[DFT-LDA] Cu3Au-type Zn3Ti: density of electronic states g(E) within roughly 0.4 eV on either side of the Fermi level = 0.741 states/eV per atom
[B3LYP] trigonal Ge2InGaBi2Se2 (P3m1), SL with (m, n) = (1, 1) (remark: doubtful: the result may owe much to the strain of another method's geometry): calculated band gap = 1.05 eV
[PBEsol+SOC] NaLiTiCrSe4 (P2), 2 + 2 superlattice: maximum spin magnetic moment on a single atom = 3.167 μ_B, largest orbital moment magnitude on any atom = 0.023 μ_B
[DFT (PBEsol)] monoclinic PtSnZr2 (C2/m), SL with (m, n) = (2, 2): θD from elastic constants = 251.6 K
[r2SCAN meta-GGA] B2 AlRh (Pm-3m): unit-cell parameter a = 2.977 angstrom, mass per unit volume = 8.172 g/cm^3, average nearest-neighbor distance = 2.578 angstrom, mean nearest-neighbour (NN) distance of aluminum for a coordination number of 8 = 2.578 angstrom [measured: a = 2.981 Å (B2), density = 8.1 g/cm³ (X-ray)]
[r2SCAN meta-GGA] orthorhombic AuNi2La2 (Cmmm): unit-cell parameter a = 3.969 angstrom, cell parameter along the b axis = 13.95 angstrom, length of lattice vector c = 3.864 angstrom, mass per unit volume = 9.194 g/cm^3, average nearest-neighbor distance = 2.705 angstrom, mean nearest-neighbour (NN) distance of lanthanum for a coordination number of 10 = 3.111 angstrom
[r2SCAN meta-GGA] hexagonal AlTaNb (P6_3/mmc): formation energy = -0.22 eV/atom
[PET-OMat-S (machine-learned potential)] V2Ru3Ge2 (R3m): bulk modulus B = 208 GPa
[DFT (PBEsol)] orthorhombic Zn4PtPdY6 (Pmmm), SL with (m, n) = (2, 2): density of electronic states g(E) within roughly 0.4 eV on either side of the Fermi level = 0.681 states/eV per atom
[DFT (PBEsol)] monoclinic PbSi5 (P2_1/m): formation energy = 0.20 eV/atom
[HSE06 hybrid DFT] tetragonal Sc2SeSF2 (P4mm), SL with (m, n) = (1, 1): mass per unit volume = 4.589 g/cm^3, average nearest-neighbor distance = 2.443 angstrom, unit-cell parameter a = 3.579 angstrom, length of lattice vector c = 6.751 angstrom, mean nearest-neighbour (NN) distance of sulfur for a coordination number of 13 = 2.940 angstrom, mean nearest-neighbour (NN) distance of selenium for a coordination number of 13 = 2.964 angstrom
[HSE06 hybrid DFT] tetragonal CoIr2Mn (P4/mmm): density of electronic states g(E) within roughly 0.4 eV on either side of the Fermi level = 0.623 states/eV per atom, DOS spin polarization near EF = 15.06 %, maximum spin magnetic moment on a single atom = 3.642 μ_B
[r2SCAN meta-GGA] orthorhombic TaSi (Pnma): density of electronic states g(E) within roughly 0.4 eV on either side of the Fermi level = 0.477 states/eV per atom
[PBEsol+D3] beta-CuRbC2: V/N = 23.9 Å³/atom [measured: volume = 24.47 Å³/atom (diffraction)]
[MACE-MPA-0 (machine-learned potential)] monoclinic Ga2In2PN2Sb (C2), SL with (m, n) = (1, 1): V/N = 19.6 Å³/atom
[r2SCAN meta-GGA] monoclinic GaTiZrC (Pm), SL with (m, n) = (1, 1): mean nearest-neighbour (NN) distance of zirconium for a coordination number of 3 = 2.277 angstrom, mean nearest-neighbour (NN) distance of titanium for a coordination number of 3 = 2.146 angstrom